Computed values

formula & symmetry & system & theory & remark & result & expt. \\
\hline
CdO & - & (001) film, about 12 Å thick, with Mg for the outermost Cd & DFT-HSE06 & - & valence band maximum below the vacuum level 5.93 eV & - \\
BaSrHf2O6 & I-42m, tetragonal & (1 0 0) face, 8.7 Å thick layer & DFT-PBE & - & calculated band-gap energy 3.53 eV & - \\
tetragonal Na$_{2}$Zn & I4/mcm & - & DFT-PBE & - & DOS near E$_{F}$ (about ±0.2 eV) 0.431 states/eV per atom & - \\
tetragonal PbSiC$_{2}$ & P$\bar{4}$m2 & In$_{\mathrm{Pb}}$, 1/8 substitution & DFT-PBEsol & - & a 3.342 Å; lattice parameter c 4.881 Å; average distance from the dopant site to its 4 nearest neighbors 2.201 Å; change in average atomic volume -0.636 % & - \\
hexagonal Mn$_{3}$Ir & P6$_{3}$/mmc & (0001) face, slab thickness = 5.9 Å & DFT-r2SCAN & doubtful & DOS near E$_{F}$ (about ±0.2 eV) 1.587 states/eV per atom & - \\
monoclinic KAgSiO$_{3}$ & C2/c & (001) face, slab thickness = 10.0 Å & DFT-PBEsol & - & valence band maximum below the vacuum level 3.97 eV & - \\
SnSeS & - & thin (110)-oriented layer, approx. thickness: 8 Å, orientation: {100} (parent cubic basis), substitution: Te for outermost S & DFT-PBE & - & valence band maximum below the vacuum level 5.45 eV & - \\
rhombohedral Pt$_{2}$Cu$_{3}$ & R$\bar{3}$m & (10$\bar{1}$1) face, slab thickness = 4.6 Å & DFT-PBE & - & DOS near E$_{F}$ (about ±0.2 eV) 0.868 states/eV per atom & - \\
Ga5P4As & R3m & - & DFT-PBEsol & - & atomic volume 20.6 A^3/atom & - \\
W$_{3}$Te$_{2}$S$_{4}$ & - & atomically thin sheet & HSEsol & - & calculated band-gap energy 2.08 eV & - \\
monoclinic Hf$_{2}$ZrTi$_{3}$N$_{6}$ & P2/m & S$_{\mathrm{N}}$ (next to 1 Hf, 4 Ti and 1 Zr), with 8.33% sulfur & PW91 & - & DOS near E$_{F}$ (about ±0.4 eV) 0.384 states/eV per atom & - \\
rhombohedral Fe$_{4}$Co & R$\bar{3}$m & - & PET-OMat-S (machine-learned potential) & - & atomic volume 10.4 A^3/atom & - \\
La2Pd3PtGa3Al3 & P3m1 & - & revTPSS & doubtful: it includes the strain energy of another functional's geometry & energy relative to the composition-weighted average of La$_{2}$Pd$_{4}$Ga$_{3}$Al$_{3}$ and La$_{2}$Pt$_{4}$Ga$_{3}$Al$_{3}$ in their P6/mmm forms -3.166 meV per atom & - \\
rhombohedral In$_{5}$PAs$_{2}$Sb$_{2}$ & R3m & (11$\bar{2}$0) face, slab thickness = 6.7 Å & DFT (LDA) & - & calculated lowest direct bandgap 0.601 eV & - \\
tetragonal CaMn$_{2}$Ge$_{2}$ & I4/mmm & (100) face, slab thickness = 5.9 Å & DFT (LDA) & - & net magnetic moment μ 1.07 μB/atom & - \\
3R-LaCuO$_{2}$ & - & (11$\bar{2}$0) face, slab thickness = 5.7 Å & DFT-PBE & - & valence band maximum below the vacuum level 3.25 eV & - \\
rhombohedral Hf$_{2}$PtNiSn$_{2}$ & R3m & (11$\bar{2}$0) face, slab thickness = 8.7 Å & PW91 & - & calculated band-gap energy 0.00 eV & - \\
hexagonal Nb$_{3}$Te$_{4}$ & P6$_{3}$/m & (0001) face, slab thickness = 9.1 Å & DFT-PBE & - & avg. NN distance r$_{NN}$ 2.741 Å; extent of the slab's atomic coordinates along the surface normal 8.025 Å; separation of the closest pair of atoms 2.620 Å & - \\
W$_{2}$MoTe$_{2}$S$_{2}$Se$_{2}$ & - & atomically thin sheet & DFT-PBEsol & doubtful & electron effective mass m* 0.51 m₀ & - \\
orthorhombic FeNiB & Fmmm & - & WC & - & DOS near E$_{F}$ (about ±0.2 eV) 0.860 states/eV per atom; spin polarisation near the Fermi level -7.03 %; largest on-site spin moment 1.542 Bohr magnetons & - \\
tetragonal ordered Ge$_{0.5}$Si$_{0.5}$O$_{2}$ & P$\bar{4}$2$_{1}$m & (100) face, slab thickness = 4.3 Å & PET-OMAD-S (machine-learned potential) & - & surface energy per unit area 1.09 J m⁻² & - \\
trigonal W$_{2}$Mo$_{2}$Se$_{6}$TeS & P3m1 & - & rVV10 & doubtful: it includes the strain energy of another functional's geometry & energy relative to the composition-weighted average of WMoSe$_{3}$Te and WMoSe$_{3}$S in their P3m1 forms 6.310 meV per atom & - \\
TiVO4 & I-4m2 & - & DFT-PBE & - & formation energy from the elements -2.66 eV per atom & - \\
tetragonal RuCuAl$_{4}$ & P4/nmm & (100) face, slab thickness = 6.2 Å & SevenNet-0 (machine-learned potential) & - & surface energy per unit area 1.12 J m⁻² & - \\
face-centered cubic Ba & - & (111) face, slab thickness = 14.3 Å & DFT (LDA) & - & calculated band-gap energy 0.00 eV & bulk Ba (Im-3m): band gap 0 eV (a metal, no gap) \\
Ni3Sn4 & C2/m & - & DFT (LDA) & - & a 12.02 Å; lattice parameter b 3.993 Å; lattice parameter c 5.141 Å; crystal density 9.079 g/cc; avg. NN distance r$_{NN}$ 2.548 Å; conventional unit cell angle β 105.2 ° & a = 12.214, b = 4.06, c = 5.219 Å (diffraction, on the paper's own axes), density 8.64 g/cm³ \\
AlBN2 & Cm & - & GLLB-SC & - & calculated band-gap energy 4.46 eV & - \\
orthorhombic Rh$_{3}$Te$_{2}$ & Cmcm & - & DFT-PBE & - & DOS near E$_{F}$ (about ±0.2 eV) 0.651 states/eV per atom & - \\
trigonal ordered Cd$_{0.5}$Zn$_{0.5}$Se & P3m1 & (11$\bar{2}$0) face, slab thickness = 6.2 Å & HSE06@PBE & - & valence band maximum below the vacuum level 6.46 eV & - \\
TiPdSi2 & P21/m & (010) surface, 5.3 Å film & PET-MAD-S 1.6 (machine-learned potential) & - & surface energy per unit area 1.30 J m⁻² & - \\
trigonal EuZn$_{2}$PAs & P3m1 & - & SevenNet-l3i5 (machine-learned potential) & - & formation energy from the elements -0.72 eV per atom & - \\
rammelsbergite (NiAs2) & Pnnm & (001) surface, 8.8 Å film & DFT (LDA) & doubtful: it includes the strain energy of another functional's geometry & surface energy per unit area 1.39 J m⁻² & - \\